Computed values

ErCuO2 [P63/mmc, #194] was studied in HSE06 (remark: 4f levels left out), where its calculated band gap equals 4.0 eV.
Os3As2S4 [P21/c, #14] was studied in HSE06, where its calculated band gap equals 0.6 eV.
Within HSE06, CaMg2N2 [P-3m1] is found to have a calculated band gap of 3.3 eV. As measured, CaMg2N2 (P-3m1) has a band gap of 3.2 eV (trigonal P-3m1, powder, 300 K, diffuse reflectance).
TlGaSiSe4 [I222, #23] was studied in HSE06, where its calculated band gap equals 2.9 eV.
Within HSE06, ZnAl2Te4 [P-421m] is found to have a calculated band gap of 2.3 eV.
Rb16B8O21 [P1, #1] was studied in HSE06, where its calculated band gap equals 4.8 eV.
Within HSE06, Ca4TiSn3O12 [P-1, #2] is found to have a calculated band gap of 4.9 eV.
CaMg2Mn2(CN2)5 [C2/m] was studied in HSE06, where its calculated band gap equals 3.9 eV.